DFT results

Compound & Symmetry & System & Method & Remark & Highest zone-center phonon [cm-1] & experimental value \\
\hline
molybdenum diselenide & - & free-standing 2D crystal & MACE-MPA-0 (machine-learned potential) & without LO-TO splitting & 332 & - \\
monoclinic ordered W$_{0.5}$Mo$_{0.5}$S$_{1.75}$Se$_{0.25}$ & Pm & - & GFN1-xTB (tight binding) & without LO-TO splitting & 430 & - \\
ZrSi3C4 & P3m1 & - & MACE-MPA-0 (machine-learned potential) & without LO-TO splitting & 791 & - \\
rhombohedral Li$_2$NbBiO$_6$ & R3 & - & SevenNet-0 (machine-learned potential) & without LO-TO splitting & 681 & - \\
cubic tungsten triselenide & Pm-3m & - & PET-OMAD-S (machine-learned potential) & without LO-TO splitting & 250 & - \\
CsCl-type rubidium bromide & - & - & MACE-MPA-0 (machine-learned potential) & without LO-TO splitting & 66 & RbBr (Fm-3m): highest zone-centre phonon = 88 cm⁻¹ (film, far-infrared transmission) \\
Ge2TeSe & Pmc21 & +2.4% biaxial strain in the (001) plane, other dimensions held & rVV10 & without LO-TO splitting & 198 & - \\
MgCdSSe & R3m & - & vdW-DF & without LO-TO splitting & 325 & - \\
orthorhombic Al$_2$InN$_3$ & Immm & - & PBE & without LO-TO splitting & 646 & - \\
In2PAs & P-4m2 & - & r2SCAN+D4 & without LO-TO splitting & 302 & - \\
tetragonal ordered Sc$_{0.5}$In$_{0.5}$N & P4/mmm & +1% strain applied along the [110] axis & PET-MAD-S 1.6 (machine-learned potential) & without LO-TO splitting & 523 & - \\
high tridymite (silica) & - & - & non-SCC DFTB (tight binding) & without LO-TO splitting & 1277 & SiO2 (P42/mnm): highest zone-centre phonon = 966.2 cm⁻¹ (Raman) \\
Fe5Co3Mn2 & P4/mmm & - & PET-OMat-S (machine-learned potential) & without LO-TO splitting & 282 & - \\
hcp ruthenium & - & -1.2% biaxial strain parallel to (11-20) & EAM (force field) & without LO-TO splitting & 301 & - \\
rock-salt CaTe & Fm-3m & +1% uniaxial strain along [001] & r2SCAN & without LO-TO splitting & 162 & - \\
hexagonal MoSeTe & P6$_3$mc & - & rev-vdW-DF2 & without LO-TO splitting & 315 & - \\